ordered Al₁.₅Ga₀.₅O₃ (No. 155) was studied in PBE, where its theoretical band gap equals 4.88 eV. Experimentally, Al1.5Ga0.5O3 (alloy, R-3c) has a band gap of 7.88 eV (film, XPS energy-loss onset).

W4SSe7 (P3m1) (-1% uniaxial strain along [11-20]) was studied in HSE06@PBE, where its theoretical band gap equals 1.15 eV.

Sc4InN5 (R-3m) (-2% biaxial strain in the (0001) plane) was studied in LDA (remark: doubtful: the gap is so narrow that the bands may be crossed or inverted), where its theoretical band gap equals 0.14 eV.

NbTi₂Al₆ (No. 21) was studied in rSCAN, where its theoretical band gap equals 0.00 eV.

Within LDA, BaSrHf₂O₆ (No. 123) is found to have a theoretical band gap of 3.43 eV.

Ge₂Bi₂Te₅ (No. 8) (uniaxial ε_[100] = +2.25%, ε⊥ = 0) was studied in PBEsol, where its theoretical band gap equals 0.18 eV.

Within r2SCAN, ordered SnS₀.₂₅Se₀.₇₅ (No. 25) is found to have a theoretical band gap of 0.40 eV. As measured, SnS0.25Se0.75 (alloy, Pnma) has a band gap of 0.99 eV (77 K).

SnOHCl (No. 25) was studied in PBE, where its theoretical band gap equals 1.18 eV.